DFT results

Formula & Space group & System & experiment & Theory & Remark & Volume [Å³ per atom] \\
\hline
Ti2TaSn & P4/mmm, #123 & - & - & DFT (r2SCAN) & - & 18.1 \\
KAuGe2 & P4/mmm, #123 & - & - & DFT (r2SCAN) & - & 43.7 \\
Mg3Y6Cu2Ni & Cmmm, #65 & -1% biaxial strain in the (010) plane & - & hybrid DFT (HSE06) & - & 24.1 \\
Zr2MoAu & Fm-3m & +3% biaxial strain in the (001) plane & - & hybrid DFT (HSE06) & - & 19.5 \\
La4N2S3 & C2/c, #15 & - & - & DFT (r2SCAN) & - & 23.8 \\
Sr2SnPbSi & Pm, #6 & +2.4% biaxial strain in the (010) plane & - & DFT-PBEsol & - & 30.9 \\
BaCN2 & R-3m & +1% biaxial strain in the (0001) plane & - & PET-OMat-S (machine-learned potential) & - & 21.3 \\
BaMnSb & P4/nmm, #129 & - & - & hybrid DFT (HSE06) & not the ground state & 30.7 \\
ilmenite cadmium metastannate & R-3, #148 & +0.75% uniaxial strain along [11-20] & - & DFT-PBEsol & - & 13.0 \\
Ta2MnFeRu4 & I4/mmm, #139 & - & - & DFT (r2SCAN) & - & 14.6 \\
Sr2AgAuAsPO8 & Amm2 & - & - & WC & - & 14.4 \\
VPt & P4/mmm & - & volume = 14.08 Å³/atom (diffraction) & PET-OMat-S (machine-learned potential) & - & 14.3 \\
MgSe & Cmc21 & - & - & DFT (LDA) & - & 25.4 \\
AgHg2InTe4 & I-42m, #121 & - & - & MS0 & - & 33.8 \\
CaCdPH & P63mc, #186 & - & - & MS-B86bl & - & 19.6 \\
CuAuSn8 & C222 & - & - & DFT-PBEsol & - & 24.1 \\
BaMgO2 & P3121, #152 & - & - & PBEsol0 & - & 16.5 \\
epsilon-HfH2 & I4/mmm & - & volume = 8.77 Å³/atom (diffraction) & DFT-PBEsol & - & 8.4 \\
AgCu2Sn & Amm2, #38 & - & - & PET-OMat-S (machine-learned potential) & - & 16.3 \\
ordered PbGe0.5Si3.5 & R3m, #160 & - & - & SevenNet-0 (machine-learned potential) & doubtful: it relaxed to a cell whose proportions differ from the given one's by over 8% & 24.6 \\
double perovskite MgLa2GeO6 & - & at 10 GPa & - & DFT (r2SCAN) & - & 11.1 \\
Ba2TaO4 & I4/mmm, #139 & at 2 GPa & - & r2SCAN+rVV10 & - & 15.6 \\
SrAgIn & C2/m & - & - & hybrid DFT (HSE06) & - & 28.4 \\
ScCuSe2 & C2/m & - & - & DFT (LDA) & - & 19.2 \\
Au2CdSiTe4 & I-42m, #121 & - & - & DFT (r2SCAN) & - & 30.9 \\
LaAuSi & P63/mmc, #194 & - & - & DFT-PBEsol & - & 22.6 \\
PbCd2Hg2Se5 & I-4m2, #119 & - & - & PET-OMat-S (machine-learned potential) & - & 32.3 \\
Cu2SnBr6 & R-3, #148 & at 8 GPa & - & DFT (LDA) & - & 20.4 \\
Y3Sc2In2N7 & I4/mmm & - & - & SevenNet-l3i5 (machine-learned potential) & - & 13.5 \\
SrAg2Y & Fm-3m, #225 & - & - & DFT-PBEsol & - & 25.1 \\
C3IN & P21/m, #11 & at 3 GPa & - & DFT (LDA) & - & 16.4 \\
Ti8Mo2CuNi & I4/mmm, #139 & - & - & DFT (r2SCAN) & - & 15.5 \\